PET-MAD-S 1.6 (machine-learned potential) predicts that ordered InTe$_{0.75}$S$_{0.25}$ (space group Fmm2, no. 42) has an average volume per atom of 31.6 Å3/atom.

r²SCAN+D3(BJ) gives the (010) surface of InCuS$_2$ (space group Pna2$_1$, no. 33) (11.6 Å film) an EA of 4.31 eV. Measurements on InCuS2 (chalcopyrite, I-42d) find an electron affinity of 4.04 eV.

r²SCAN+D3(BJ) predicts that a neutral Li interstitial in Y$_2$H$_2$BrI$_3$ (space group P3m1, no. 156) (32-atom cell) has a largest displacement of a host atom of 0.047 Å.

rev-vdW-DF2 predicts that the (110) surface of ordered MgGe$_{0.5}$Si$_{0.5}$N$_2$ (space group Pmn2$_1$, no. 31) (8.4 Å film) has an EA of 2.97 eV.

r²SCAN+D3(BJ) predicts that Au at the Ta position in 2H-TaSe$_2$ (space group P6$_3$/mmc, no. 194) (1 in 8) has a substitution energy of 3.20 eV.

PBEsol gives the (100) surface of CoY$_3$ (space group Pnma, no. 62) (10.3 Å film) a mean nearest-neighbour distance of 2.651 Å, a vertical distance between the film's topmost and bottommost nuclei of 8.816 Å and a shortest interatomic contact of 2.434 Å.

r2SCAN gives the (010) surface of AuPtCa$_2$ (space group Amm2, no. 38) (3.9 Å film) a surface energy σ of 0.85 J m⁻².

LDA predicts that Te at the As position (site 4 of 4) in ordered Ga$_{0.6}$Al$_{0.4}$P$_{0.2}$As$_{0.8}$ (space group P1, no. 1) (1 in 12) has a calculated maximum bandgap in the neighbourhood of the Fermi energy of 0.974 eV and a calculated HOMO-LUMO gap of 0.000 eV.

PET-MAD-S 1.6 (machine-learned potential) predicts that LaIr2Si2 (space group P4/nmm) has an average volume per atom of 17.6 Å3/atom. Measurements on LaIr2Si2 (I4/mmm) find a volume of 17.18 Å³/atom (diffraction).

r²SCAN+rVV10 gives SnPbSr$_2$O$_6$ (space group P2$_1$/c, no. 14) an average volume per atom of 13.9 Å3/atom.

GW (G₀W₀@r²SCAN) predicts that neutral antisite Si on the Zn sublattice (4-fold site) in ordered Mg$_{0.5}$Zn$_{1.5}$SiO$_4$ (space group Imm2, no. 44) (28-atom cell) has a calculated HOMO-LUMO gap of 2.403 eV.

HSE06 predicts that a neutral missing Cs atom (next to 3 Br and 3 Cl) in Cs$_3$ClBr$_2$ (space group P-3m1, no. 164) (24-atom cell, from the pure elements) (remark: doubtful: it includes the strain energy of another functional's geometry) has an E$_{form}$ of 5.58 eV.